Comparing methods with experiment: band gap

### brucite-type Ni(OH)2
| source | value | notes |
|---|---|---|
| LDA | 0.68 eV | calculated |
| vdW-DF-C09 | 0.84 eV | calculated |
| r²SCAN+rVV10 | 2.54 eV | calculated |
| PBE | 1.49 eV | calculated |
| r²SCAN+U+rVV10 | 3.66 eV | calculated |
| r2SCAN | 2.60 eV | calculated |
| B3LYP | 4.58 eV | calculated |
| HSE06 | 4.64 eV | calculated |
| lab | 3.7 eV | optical gap, approximate, p-type, discharged electrode material, optical absorption |
| lab | 3.5 eV | powder, UV-Vis diffuse reflectance edge |

### Ni2NbAl (Fm-3m)
| source | value | notes |
|---|---|---|
| LDA | 0.00 eV | calculated |
| r2SCAN | 0.00 eV | calculated |
| PBE | 0.00 eV | calculated |
| PBEsol | 0.00 eV | calculated |
| lab | 0 eV | Heusler, a metal, no gap |

### Na4Si23 (Pm-3n)
| source | value | notes |
|---|---|---|
| HSE06 | 0.00 eV | calculated |
| r2SCAN | 0.00 eV | calculated |
| lab | 0 eV | type-I clathrate, metallic, no gap |

### Na2FeC5N6H4O3 (Pnnm)
| source | value | notes |
|---|---|---|
| LDA | 2.30 eV | calculated |
| HSE06 | 4.03 eV | calculated |
| PBEsol | 2.36 eV | calculated |
| MS1 | 2.52 eV | calculated |
| DSH | 6.13 eV | calculated |
| r2SCAN | 2.63 eV | calculated |
| lab | 2.5 eV | optical gap, single crystal, along c, 100 K, polarized absorption |
| lab | 2.45 eV | optical gap, single crystal, along a, 100 K, polarized absorption |

### Gd2Sn2O7 (Fd-3m)
| source | value | notes |
|---|---|---|
| PBEsol | 2.76 eV | calculated |
| PBE | 2.64 eV | calculated |
| r2SCAN | 3.61 eV | calculated |
| HSE06 | 4.53 eV | calculated |
| lab | 4.9 eV | experimental value quoted from Pei et al. |

### Ce3Sn (Pm-3m)
| source | value | notes |
|---|---|---|
| PBEsol | 0.00 eV | calculated |
| WC | 0.00 eV | calculated |
| PBE | 0.00 eV | calculated |
| r2SCAN | 0.00 eV | calculated |
| LDA | 0.00 eV | calculated |
| lab | 0 eV | a metal, no gap |

### perovskite CaMnO3 (Pnma)
| source | value | notes |
|---|---|---|
| LDA | 0.59 eV | calculated |
| HSE06 | 2.59 eV | calculated |
| r2SCAN | 1.38 eV | calculated |
| r²SCAN+U+rVV10 | 1.30 eV | calculated |
| r²SCAN+U | 1.56 eV | calculated |
| r²SCAN+rVV10 | 1.40 eV | calculated |
| PBE | 0.77 eV | calculated |
| GW (G0W0 from r²SCAN) | 2.27 eV | calculated |
| lab | 1.55 eV | optical gap, at room temperature, from the onset of optical conductivity |

### CsCl-type MgAg
| source | value | notes |
|---|---|---|
| r²SCAN-L | 0.00 eV | calculated |
| PBE | 0.00 eV | calculated |
| PBEsol | 0.00 eV | calculated |
| r2SCAN | 0.00 eV | calculated |
| HSE06 | 0.00 eV | calculated |
| PBEsol+D3 | 0.00 eV | calculated |
| LDA | 0.00 eV | calculated |
| revTPSS | 0.00 eV | calculated |
| lab | 0 eV | metallic, no gap |